DFT results

ordered W0.75Mo0.25S2 in P-6m2, at 6 GPa by PBE+D3(BJ) → harmonic mean of the directional hole effective masses 0.520 m_0
Ga2ScB3N6 in Cm by GGA-PBEsol → calculated band gap 2.43 eV
Ba2SiVS6 in P-3m1, on the lattice of Ba2TiVS6 by GGA-PBE → electronic DOS in a window of about ±0.2 eV centered on the Fermi energy 0.401 states/eV per atom
WNbAsP3 in Cm, at 8 GPa by PET-OMAD-S (machine-learned potential) → V/N 14.9 Å^3/atom
columbite titania by Buckingham (force field) → V/N 10.0 Å^3/atom [measured: TiO2 (P42/mnm): volume 10.38 Å³/atom (diffraction)]
Hf2PbSrO6 in Pmm2, +3% biaxial strain in the (001) plane by GGA-PBE → cell length a 4.265 Å, lattice parameter b 8.549 Å, unit-cell edge length c 4.114 Å, mass density 8.279 g/cc, avg. NN distance rNN 2.199 Å, min. Sr–1NN distance 2.809 Å
AlB3N2P2 in P3m1 by GGA-PBEsol → calculated Eg^dir 0.928 eV
Ni2CoMn in Pmmm, +1.5% uniaxial strain along [010] by MEAM (force field) → V/N 11.4 Å^3/atom
CoAuAs in P-62m, at 2.5 GPa by GGA-PBEsol → cell length a 7.236 Å, unit-cell edge length c 2.915 Å, mass density 12.47 g/cc, avg. NN distance rNN 2.516 Å, first-shell Co bond distance (max.) 2.915 Å, change in cell volume -1.785 %
TaSnPtS6 in P3m1, at 3 GPa by rev-vdW-DF2 → cell length a 3.510 Å, unit-cell edge length c 16.07 Å, mass density 6.653 g/cc, avg. NN distance rNN 2.473 Å, min. Sn–1NN distance 2.540 Å, first-shell Sn bond distance (max.) 2.542 Å
TiSnS2Se2, freestanding sheet by r²SCAN (remark: doubtful) → vacuum work function 6.16 eV
ordered In0.8Ga0.2As0.2Sb0.8 in R-3m, at 2 GPa by r²SCAN (remark: doubtful) → electronic DOS in a window of about ±0.2 eV centered on the Fermi energy 0.565 states/eV per atom